Computed values

| Crystal | Symmetry | System | Theory | Remark | Highest Γ-point phonon frequency [cm^-1] | experiment |
|---|---|---|---|---|---|---|
| BiCa4Te2Br | I4/mmm | at 0.5 GPa | LDA | without LO-TO splitting | 194 | - |
| FeS | P4/nmm | -2% uniaxial strain along [100] | LDA | without LO-TO splitting | 437 | - |
| PbSnNb10 | C2/m | -1.5% uniaxial strain along [100] | PET-OMAD-S (machine-learned potential) | without LO-TO splitting | 238 | - |
| Al2In2Sc3N7 | R-3m | - | PBEsol | without LO-TO splitting | 689 | - |
| AgPdSrBa | F-43m | - | HISS | without LO-TO splitting | 109 | - |
| TaS2 | R-3m | - | rev-vdW-DF2 | without LO-TO splitting | 376 | TaS2 (2H, P63/mmc): highest zone-centre phonon 404 cm⁻¹ (single crystal, 300 K, Raman spectroscopy) |
| Ba2AlO3Cl | P4/nmm | - | r2SCAN | without LO-TO splitting | 712 | - |
| Al2RhTi | I4/mmm | at 4.5 GPa | MACE-MPA-0 (machine-learned potential) | doubtful; without LO-TO splitting | 339 | - |
| In2Si2S3O3 | P1 | +2% uniaxial strain along [001], other dimensions held | HSE06 | without LO-TO splitting | 875 | - |
| Ni4SnZr | F-43m | at 2.5 GPa | vdW-DF2 | without LO-TO splitting | 308 | - |
| Al3InP3Sb | Pmm2 | +1.5% biaxial strain in the (001) plane | LDA | without LO-TO splitting | 412 | - |
| Ni4CoMn | Pmm2 | at 5 GPa | r2SCAN | without LO-TO splitting | 292 | - |
| FeNi2Te4 | C2/m | +1% biaxial strain in the (001) plane | PBEsol | without LO-TO splitting | 208 | - |
| Al3In3P5As | P3m1 | - | PBEsol | without LO-TO splitting | 439 | - |
| In3Rh2 | P-3m1 | at 16 GPa | PET-OMat-S (machine-learned potential) | without LO-TO splitting | 240 | - |
| Ta2BaO6 | P-31m | - | HSE12s | without LO-TO splitting | 806 | - |